Computed values

With vdW-DF, we obtain for the potassium sodium gold sulfide KNaAu2S2 [Amm2] an orientationally averaged effective hole mass (harmonic average) of 1.088 m0.

Calculations on Cu2InGaSe2Te2 [C2] (+3% biaxial strain in the (001) plane) with PET-OMAD-S (machine-learned potential) yield a lowest optical-branch frequency at the BZ center (negative for an imaginary mode) of 53.72 cm-1.

Calculations on half-Heusler HfPtGe (at 10 GPa) with SCAN yield a cell volume per atom of 18 A^3/atom.

With TPSS, we obtain for intermetallic NbRuRhGa [F-43m] a ΔEf of -0.5 eV per atom.

With DFT (PBEsol), we obtain for the hafnium nickel silicide Hf4NiSi [I422] a density of electronic states g(E) within roughly 0.2 eV on either side of the Fermi level of 1.105 states/eV per atom, a modulus of rigidity (Hill average) of 36.35 GPa, a Young's modulus (Voigt–Reuss–Hill average) of 100.3 GPa, an elastic stiffness coefficient c11 of 194.3 GPa, an elastic stiffness coefficient c12 of 121.5 GPa and an elastic stiffness coefficient c13 of 122.7 GPa.

With hybrid DFT (HSE06), we obtain for intermetallic AlPdGa [P-6m2] a ΔEf of -0.4 eV per atom.

With DFT (PBEsol), we obtain for BaVNiP2 [I-4m2] (+1.6% biaxial strain in the (110) plane, other dimensions held) a magnetic moment of 0.2 μB/atom.

Calculations on ZrTiSi [I4/mmm] (+2.4% biaxial strain in the (001) plane, other dimensions held) with hybrid DFT (HSE06) yield a density of electronic states g(E) within roughly 0.2 eV on either side of the Fermi level of 0.779 states/eV per atom, a strain energy of 18.70 meV atom⁻¹ and a mean biaxial stress (tension positive) of 6.810 GPa.

With DFT (r2SCAN), we obtain for Ac2SeSBr2 [P-4m2] an electron effective mass of 0.59 m0.

Calculations on the potassium scandium bismuth telluride K2ScBiTe4 [P2/m] with DFT (r2SCAN) yield a mean nearest-neighbour (NN) distance of potassium for a coordination number of 6 of 3.527 angstrom.

With optB88-vdW, we obtain for the barium lead fluoride Ba2PbF6 [Immm] a cell volume per atom of 19 A^3/atom.

Calculations on the scandium silver oxide ScAgO2 [P6_3/mmc] (+1% biaxial strain in the (0001) plane) with GW (G₀W₀@PBE) yield a calculated Eg of 3.6 eV. Experiment gives unstrained ScAgO2 (R-3m) an optical gap of 3.8 eV (powder, diffuse reflectance).

Calculations on PdSbAs [Pmn2_1] (+1.6% biaxial strain in the (001) plane) with DFT (r2SCAN) yield a density of electronic states g(E) within roughly 0.2 eV on either side of the Fermi level of 0.360 states/eV per atom, a strain energy of 6.496 meV atom⁻¹ and a mean biaxial stress (tension positive) of 3.014 GPa.

With vdW-DF, we obtain for intermetallic VWPt6 [P-6m2] a cell volume per atom of 16 A^3/atom.

Calculations on the calcium iridium silicide Ca2Ir3Si [R-3m] with hybrid DFT (HSE06) yield a lowest optical-branch frequency at the BZ center (negative for an imaginary mode) of 58.15 cm-1.

Calculations on the zirconium titanium telluride ZrTiTe4 [P2/m] with r2SCAN+D3(BJ) yield a shortest center-to-vertex distance in the Zr coordination polyhedron of 2.872 angstrom and a first-shell Zr bond distance (max.) of 2.880 angstrom.

With MACE-MPA-0 (machine-learned potential), we obtain for Sc4NSe3 [Cmmm] a lowest optical-branch frequency at the BZ center (negative for an imaginary mode) of 93.13 cm-1.

With DFT (r2SCAN), we obtain for Cd4Hg2Se4TeS [Cm] a lowest optical-branch frequency at the BZ center (negative for an imaginary mode) of 19.01 cm-1.

With LAK, we obtain for intermetallic Cd3Au2Zn [P4/mmm] a density of electronic states g(E) within roughly 0.2 eV on either side of the Fermi level of 0.269 states/eV per atom.

With DFT (PBEsol), we obtain for Na2N3Br [P4/mbm] a cell volume per atom of 17 A^3/atom.

With DFT (r2SCAN), we obtain for Ga3PAs2 [I-4m2] (+1.2% biaxial strain in the (001) plane) (remark: without LO-TO splitting) an ω_max(Γ) of 349 cm-1.

Calculations on In6Sb3Te2Se [C2/m] with TPSS (remark: doubtful: it includes the strain energy of another functional's geometry) yield a ΔEf of -0.2 eV per atom.

Calculations on h-TiAl2 with DFT (r2SCAN) yield an a-axis length of 3.914 angstrom, a lattice constant b of 12.08 angstrom, a c of 3.990 angstrom, a volumetric mass density of 3.587 g cm⁻³ and an average nearest-neighbor distance of 2.720 angstrom. Experimentally, TiAl2 (Cmmm) has a = 3.959, b = 12.094 Å (diffraction, on the paper's own axes). Experimentally, TiAl2 (I41/amd) has a density of 3.512 g/cm³ (X-ray density).

With DFT (r2SCAN), we obtain for La2Pd2GeAs [P-6m2] (at 2 GPa) a cell volume per atom of 22 A^3/atom.

Calculations on wurtzite beryllium oxide (+0.75% biaxial strain in the (11-20) plane) with PET-MAD-S 1.6+D3(BJ) (machine-learned potential) yield a strain energy of 1.155 meV atom⁻¹ and a mean biaxial stress (tension positive) of 3.700 GPa.

Calculations on the rubidium potassium chloride RbKCl2 [Fm-3m] with PET-MAD-S 1.6 (machine-learned potential) yield a lowest optical-branch frequency at the BZ center (negative for an imaginary mode) of 95.81 cm-1.

Calculations on beta-tungsten monoboride (-1.2% uniaxial strain along [010]) with hybrid DFT (HSE06) (remark: without LO-TO splitting) yield an ω_max(Γ) of 662 cm-1.

Calculations on the barium ruthenium arsenide BaRuAs [P4/nmm] (on the lattice of BaRuP) with AM05 (remark: without LO-TO splitting) yield an ω_max(Γ) of 284 cm-1.

Calculations on W3MoSe8 [P-6m2] (+2.4% biaxial strain in the (0001) plane, other dimensions held) with DFT (r2SCAN) yield a calculated direct gap Eg,dir of 1.092 eV.

Calculations on the lanthanum nickel phosphide LaNi2P2 [I4/mmm] (+1% biaxial strain in the (001) plane) with DFT (r2SCAN) yield a lattice strain perpendicular to the (001) planes of -1.330 %.

Calculations on the lead tin selenide Pb5Sn3Se8 [R-3m] with EV93 yield a calculated direct gap Eg,dir of 0.235 eV.

With HSE06+D3(BJ), we obtain for β-As2Te3 [R-3m] (-4.5% uniaxial strain along [0001]) a strain energy of 10.48 meV atom⁻¹ and a stress along the uniaxial loading direction (positive for tension) of -2.698 GPa.